{"formula": "trigonal Li3LaAs2", "sg": "P-3m1, No. 164", "xc": "HSE06 hybrid DFT", "remark": "without LO-TO splitting", "highest zone-center phonon frequency [cm⁻¹]": 413}
{"formula": "tetragonal ZrZn2Ge", "sg": "P4/mmm, No. 123", "xc": "HSE06 hybrid DFT", "remark": "without LO-TO splitting", "highest zone-center phonon frequency [cm⁻¹]": 243}
{"formula": "cubic Ni4SnSiO8", "sg": "F-43m, No. 216", "case": "under 4 GPa", "xc": "HSE06 hybrid DFT", "remark": "without LO-TO splitting", "highest zone-center phonon frequency [cm⁻¹]": 810}
{"formula": "tetragonal Ba2Sr2InGa3Al4", "sg": "I4mm, No. 107", "case": "applied [110]–[001] shear of +1.5%", "xc": "r2SCAN meta-GGA", "remark": "without LO-TO splitting", "highest zone-center phonon frequency [cm⁻¹]": 266}
{"formula": "tetragonal Na3CuCl4", "sg": "I-42m, No. 121", "xc": "DFT (PBEsol)", "remark": "without LO-TO splitting", "highest zone-center phonon frequency [cm⁻¹]": 229}
{"formula": "β-mercuric sulfide", "sg": "F-43m, No. 216", "case": "+0.5% axial strain in the [001] direction", "xc": "PET-MAD-S 1.6+D3(BJ) (machine-learned potential)", "remark": "without LO-TO splitting", "highest zone-center phonon frequency [cm⁻¹]": 159, "lab value": "HgS (F-43m): highest zone-centre phonon 177 cm⁻¹ (film, optical spectra)"}
{"formula": "rhombohedral Ga4C3", "sg": "R-3m, No. 166", "xc": "HSE06 hybrid DFT", "remark": "without LO-TO splitting", "highest zone-center phonon frequency [cm⁻¹]": 702}
{"formula": "K2SnHfSe4", "sg": "P2/m", "xc": "DFT (PBEsol)", "remark": "without LO-TO splitting", "highest zone-center phonon frequency [cm⁻¹]": 181}
{"formula": "tetragonal Au2ZnSiTe4", "sg": "I-4, No. 82", "xc": "DFT (PBEsol)", "remark": "without LO-TO splitting", "highest zone-center phonon frequency [cm⁻¹]": 322}
{"formula": "monoclinic Cu2Ga2SeSTe2", "sg": "C2, No. 5", "xc": "r2SCAN meta-GGA", "remark": "without LO-TO splitting", "highest zone-center phonon frequency [cm⁻¹]": 301}
{"formula": "trigonal KInW2O8 (potassium indium tungstate)", "sg": "P-3m1, No. 164", "xc": "DFT (PBEsol)", "remark": "without LO-TO splitting", "highest zone-center phonon frequency [cm⁻¹]": 998}
{"formula": "rhombohedral Sc6CoO12", "sg": "R-3, No. 148", "xc": "SevenNet-l3i5 (machine-learned potential)", "remark": "without LO-TO splitting", "highest zone-center phonon frequency [cm⁻¹]": 596}
{"formula": "TaWIr10", "sg": "C2/m", "xc": "DFT (PBEsol)", "remark": "without LO-TO splitting", "highest zone-center phonon frequency [cm⁻¹]": 212}
{"formula": "tetragonal WNi3In2", "sg": "P4/mmm, No. 123", "xc": "DFT (PBEsol)", "remark": "without LO-TO splitting", "highest zone-center phonon frequency [cm⁻¹]": 220}
{"formula": "monoclinic La6AsP3Se2", "sg": "C2, No. 5", "case": "+1.6% (100) biaxial strain", "xc": "PET-OMat-S (machine-learned potential)", "remark": "without LO-TO splitting", "highest zone-center phonon frequency [cm⁻¹]": 243}
{"formula": "tetragonal CrRh4", "sg": "I4/m, No. 87", "case": "+0.5% axial strain in the [100] direction", "xc": "r2SCAN meta-GGA", "remark": "without LO-TO splitting", "highest zone-center phonon frequency [cm⁻¹]": 220}
{"formula": "monoclinic Cu2CdSiS2Te2", "sg": "C2, No. 5", "xc": "HSE06 hybrid DFT", "remark": "without LO-TO splitting", "highest zone-center phonon frequency [cm⁻¹]": 485}
{"formula": "orthorhombic Pd4Ge", "sg": "Cmmm, No. 65", "xc": "DFT (PBEsol)", "remark": "without LO-TO splitting", "highest zone-center phonon frequency [cm⁻¹]": 249}
{"formula": "rhombohedral C3Si5", "sg": "R3m, No. 160", "xc": "DFT (PBEsol)", "remark": "without LO-TO splitting", "highest zone-center phonon frequency [cm⁻¹]": 817}
{"formula": "orthorhombic GaAlB2N4", "sg": "Amm2, No. 38", "case": "-2.25% (001) biaxial strain", "xc": "DFT (PBEsol)", "remark": "without LO-TO splitting", "highest zone-center phonon frequency [cm⁻¹]": 970}
{"formula": "trigonal Ga5In3N6As2", "sg": "P3m1, No. 156", "xc": "DFT (PBEsol)", "remark": "without LO-TO splitting", "highest zone-center phonon frequency [cm⁻¹]": 735}
{"formula": "monoclinic SnCl3", "sg": "C2/m, No. 12", "case": "under 8 GPa", "xc": "HSE06+D3", "remark": "doubtful: the cells may differ in a second way, such as a distortion that only some of them made, so their differences needn't come from the stated change; without LO-TO splitting", "highest zone-center phonon frequency [cm⁻¹]": 393}
{"formula": "rock-salt indium(III) nitride", "case": "under uniaxial strain of +3% in the [110] direction, other dimensions fixed", "xc": "optB88-vdW", "remark": "without LO-TO splitting", "highest zone-center phonon frequency [cm⁻¹]": 272, "lab value": "InN (F-43m): highest zone-centre phonon 457 cm⁻¹ (film, Raman scattering)"}
{"formula": "tetragonal Sc3CoAu2", "sg": "P4/mmm, No. 123", "case": "using the Sc3CoPd2 cell parameters", "xc": "r2SCAN meta-GGA", "remark": "without LO-TO splitting", "highest zone-center phonon frequency [cm⁻¹]": 290}